C16 Zr2Ni / BEEF-vdW / K0: 118 GPa; vs measured: bulk modulus = 119 GPa (CuAl2 (C16) type, extrapolated to 0 K)
Cs2W3O9(TeO3) (P63, no. 173) / RPBE, Reuss's bound, as under hydrostatic pressure (remark: it relaxed far from the starting structure) / K0: 25 GPa
khatyrkite (copper dialuminide) / LAK / K0: 111 GPa; vs measured: bulk modulus = 117 GPa (powder, equation of state fit)
dicalcium nitride (Ca2N) (R-3m, no. 166) / rev-vdW-DF2, Reuss's bound, as under hydrostatic pressure / K0: 34 GPa; vs measured: bulk modulus = 48.9 GPa (powder, synchrotron XRD in a diamond anvil cell without pressure medium)
rutile-type cobalt(II) fluoride / BLYP / K0: 96 GPa; vs measured: bulk modulus = 110.41 GPa (rutile, 298 K, adiabatic, Hill average from single-crystal elastic constants, ultrasonic pulse)
LiSrAlF6 (P-31c) / r²SCAN+rVV10 / K0: 68 GPa
indium vanadate (InVO4) (Cmcm, no. 63) / HSE06+D3, Reuss's bound, as under hydrostatic pressure / K0: 84 GPa; vs measured: bulk modulus = 69 GPa (CrVO4-type)
cubic boron nitride / SCAN / K0: 392 GPa; vs measured: bulk modulus = 369 GPa (cubic)
zirconium tin carbide MAX phase / rVV10 / K0: 126 GPa
AuIn2 (Fm-3m, no. 225) / SCAN / K0: 84 GPa
manganese(II,III) oxide (Mn3O4) (I41/amd, no. 141) / LAK / K0: 139 GPa; vs measured: bulk modulus = 137.4 GPa
CaFeSi2O6 (C2/c, no. 15) / AM05, Reuss's bound, as under hydrostatic pressure / K0: 106 GPa; vs measured: bulk modulus = 120.4 GPa (Brillouin scattering)
rock salt tantalum carbide / revPBE+D3 / K0: 346 GPa; vs measured: bulk modulus = 330 GPa
Ni31Si12 (P321) / B3LYP / K0: 183 GPa
monoclinic Cu6Sn5 / rev-vdW-DF2 / K0: 84 GPa; vs measured: bulk modulus = 84.4 GPa (ultrasonic pulse-echo)
fcc palladium / PBE+D3 / K0: 194 GPa; vs measured: bulk modulus = 189 GPa (fcc)
diaspore (AlO(OH)) (Pnma) / revPBE / K0: 128 GPa; vs measured: bulk modulus = 145.3 GPa (ultrasonics by Haussühl)
hcp titanium / revPBE / K0: 107 GPa; vs measured: bulk modulus = 105.1 GPa (α (hcp))
K2Mg(CO3)2 (R-3m) / r²SCAN0 / K0: 66 GPa; vs measured: bulk modulus = 57 GPa (single crystal, synchrotron single-crystal XRD in a diamond-anvil cell)
cubic SrTiO3 (Pm-3m) / SCAN / K0: 194 GPa; vs measured: bulk modulus = 176 GPa
delta-MoN (P63mc) / MS2 / K0: 360 GPa; vs measured: bulk modulus = 345 GPa (powder, synchrotron X-ray diffraction in a diamond anvil cell)
chalcopyrite copper gallium telluride / MS2 / K0: 56 GPa; vs measured: bulk modulus = 44 GPa (chalcopyrite)
bcc barium / rVV10 / K0: 10 GPa; vs measured: bulk modulus = 10.3 GPa (bcc)
zircon-type cerium vanadate / HSE06 / K0: 117 GPa; vs measured: bulk modulus = 112 GPa (powder, high-pressure XRD)
gadolinium iron borate (GdFe3(BO3)4) (R32, no. 155) / RPBE / K0: 142 GPa
BaV6O11 (P63/mmc) / PBE+D3 / K0: 185 GPa
zircon-type holmium orthovanadate / PBEsol / K0: 145 GPa; vs measured: bulk modulus = 143 GPa (powder, high-pressure X-ray diffraction in argon)
B1 rubidium fluoride / HSE06+D3 / K0: 32 GPa; vs measured: bulk modulus = 26.2 GPa
L12 ZrRh3 (Pm-3m) / HSE06 / K0: 239 GPa
post-perovskite CaPtO3 / r²SCAN+rVV10 / K0: 176 GPa
MnP-type chromium arsenide / BEEF-vdW / K0: 70 GPa
geikielite (magnesium titanate) / vdW-DF-cx, under hydrostatic pressure / K0: 167 GPa; vs measured: bulk modulus = 161 GPa (single crystal, high-pressure single-crystal X-ray diffraction)